Pb4SnS3Se2 (space group Imm2), -3% biaxial strain in the (100) plane, other dimensions held; PBEsol (remark: without LO-TO splitting); highest phonon wavenumber at q = 0 (without LO–TO splitting): 229 cm^-1
La$_2$Pt$_2$Mg (space group Immm); HSE06; density of states within about 0.2 eV of the Fermi energy: 0.464 states/eV per atom; modulus of rigidity (Hill average): 30.64 GPa; VRH Young's modulus: 81.85 GPa; VRH Poisson's ratio: 0.336; longitudinal sound speed in the polycrystalline material: 3.585 km s⁻¹; aggregate shear-wave velocity V$_S$: 1.783 km s⁻¹
Cs$_2$InGaSe$_4$ (space group C2); r²SCAN; harmonic average of the effective mass of holes over crystal directions: 1.475 m0; frequency of the highest optical mode at Γ in the computed cell: 263.6 cm^-1; CsGaSe$_2$–CsInSe$_2$ mixing energy (C2/c endmembers as reference): 4.782 meV/atom
Mg$_3$Al$_3$Sb$_3$SO$_2$ (space group Cm); AM05 (remark: doubtful: it includes the strain energy of another functional's geometry); E$_f$: -0.91 eV/atom
Ti$_2$VIr$_2$CuGa$_2$ (space group P$\bar{4}$m2); PBEsol (remark: without LO-TO splitting); highest phonon wavenumber at q = 0 (without LO–TO splitting): 292 cm^-1
ZnCdO$_2$ (space group P$\bar{6}$m2); PET-OMat-S (machine-learned potential); atomic volume: 14.2 Å³ per atom
NbVC (space group P2$_1$/m); LDA; atomic volume: 12.0 Å³ per atom
Ba$_2$Sr$_2$P$_2$O (space group I4/mmm), +2% equibiaxial strain in (001), other strain components zero; HSE06; lowest optical phonon frequency at Γ (imaginary shown as negative): 46.43 cm^-1
AuCu$_2$Sn (space group Amm2); PET-OMat-S (machine-learned potential) (remark: without LO-TO splitting); highest phonon wavenumber at q = 0 (without LO–TO splitting): 192 cm^-1
fluorite-type PtAl2 (space group Fm-3m); BEEF-vdW; atomic volume: 17.6 Å³ per atom; vs experimental value: volume = 17.20 Å³/atom (diffraction)
ScInY$_2$N$_4$ (space group C2/m); PBEsol; harmonic average of the effective mass of holes over crystal directions: 0.704 m0; modulus of rigidity (Hill average): 108.5 GPa; VRH Young's modulus: 270.9 GPa; VRH Poisson's ratio: 0.248; longitudinal sound speed in the polycrystalline material: 7.200 km s⁻¹
AgZn$_2$AlS$_3$O (space group Cm); LMBJ (remark: doubtful); harmonic average of the effective mass of holes over crystal directions: 1.296 m0
Si$_3$Ge$_2$Sn (space group I$\bar{4}$m2), uniaxial strain ∥ [001]: -3.6%, transverse dimensions constant; revM06; calculated electronic band gap: 1.64 eV
ScPt$_2$Zn$_2$Ga$_2$ (space group R$\bar{3}$m); r²SCAN; phonon-induced electrical resistivity parallel to the basal plane at 300 K: 12.44 micro-ohm cm; phonon contribution to the c-axis resistivity at 300 K: 53.12 micro-ohm cm; electron-phonon interaction constant lambda: 0.457; electronic mean free path at T = 300 K: 7.957 nm
TiAgNiAl (space group F$\bar{4}$3m); PBEsol; elastic tensor component C$_{44}$: 75.15 GPa; free-carrier plasma energy averaged over all directions: 3.346 eV; bulk resistivity × MFP, directional mean: 15.47 10⁻¹⁶ Ω m²; VRH Poisson's ratio: 0.382
HP-Bi$_2$O$_3$ (space group P31c), (10$\bar{1}$0) in-plane biaxial strain of +0.8%; CHGNet 0.3.0 (machine-learned potential); atomic volume: 17.1 Å³ per atom; vs experimental value: unstrained Bi2O3 (P-421c): volume = 16.88 Å³/atom (diffraction)
WAl (space group P4/nmm); optB88-vdW (remark: doubtful: it includes the strain energy of another functional's geometry); E$_f$: -0.08 eV/atom
Y3Ni2Au (space group P4/mmm); HSE06; atomic volume: 20.6 Å³ per atom
Ba4O3F (space group Pm-3m); LDA; VRH Poisson's ratio: 0.294; longitudinal sound speed in the polycrystalline material: 4.747 km s⁻¹; aggregate shear-wave velocity V$_S$: 2.564 km s⁻¹; Debye temperature derived from elastic moduli: 314.9 K
Re3Si4 (space group I4/mmm), on the lattice of Mn3Si4; r²SCAN; lowest optical phonon frequency at Γ (imaginary shown as negative): 114.2 cm^-1
Hf$_4$GaC$_2$Se (space group P$\bar{6}$m2); HISS+SOC; calculated electronic band gap: 0.00 eV
Ni$_2$Ga$_2$Sn (space group P$\bar{3}$m1); HSE03; atomic volume: 15.2 Å³ per atom
GaSF (space group R3m), at a pressure of 4 GPa; rVV10 (remark: without LO-TO splitting); highest phonon wavenumber at q = 0 (without LO–TO splitting): 597 cm^-1
HfGeO4 (space group C2/m); PBEsol; ε$_s$: 14.8